Compound, Symmetry, System, experiment, Method, Remark, Result
ScInAl2N4, R-3m, -2.4% biaxial strain in the (0001) plane, -, DFT-LDA, -, atomic volume 9.5 Å³/atom
ScHfMo4, F-43m, -, -, optB88-vdW, -, ν_VRH 0.360; longitudinal wave speed cL in a polycrystal 5.290 km s⁻¹; aggregate shear-wave velocity VS 2.475 km s⁻¹; θD from elastic constants 315.9 K
Al1 Pr1 Se2, "Pm, No. 6", constrained to the PrGaSe₂ lattice, -, r²SCAN, -, maximum local spin moment 1.967 Bohr magnetons
C54 TiSi2, Fddd, -, volume 14.14 Å³/atom (diffraction), GGA-PBEsol, -, atomic volume 13.8 Å³/atom
Ge2SnTe2S2, Cm, -, -, PET-OMAD-S (machine-learned potential), -, bulk elastic modulus 35 GPa
Cd4 Pd1 Sr1, "P-6m2, No. 187", constrained to the SrPdAg₄ lattice, -, r²SCAN, -, avg. NN distance rNN 2.855 Å; avg. 1NN shell distance (Cd site) 2.809 Å
As3 Ge1 Sb1 Si1 Zn2, "P1, No. 1", -, -, MACE-MPA-0 (machine-learned potential), -, atomic volume 24.2 Å³/atom
Cu3AuInSn, P3m1, -, -, r²SCAN, -, crystallographic density Dx 10.68 g/cc; avg. NN distance rNN 2.702 Å; lattice parameter along the a axis 4.497 Å; c lattice constant 5.514 Å; avg. 1NN shell distance (Cu site) 2.885 Å
LaNiCu2, R3m, -, -, HSE, doubtful: it includes the strain energy of another functional's geometry, heat of formation -0.18 eV/atom
Al1 As1 In2 P2, "I-4m2, No. 119", "ε_biax = +1.6% in the (001) plane, all other strains zero", -, GFN1-xTB (tight binding), without LO-TO splitting, highest Γ-point phonon frequency 338 cm-1
Pd1 V1, "P4/mmm, No. 123", -, -, r²SCAN, -, crystallographic density Dx 9.418 g/cc; avg. NN distance rNN 2.666 Å; lattice parameter along the a axis 2.666 Å; c lattice constant 3.904 Å; average distance from the Pd site to its 12 nearest neighbors 2.698 Å
BaLa2Ag3, P4/mmm, -, -, GGA-PBEsol, without LO-TO splitting, highest Γ-point phonon frequency 104 cm-1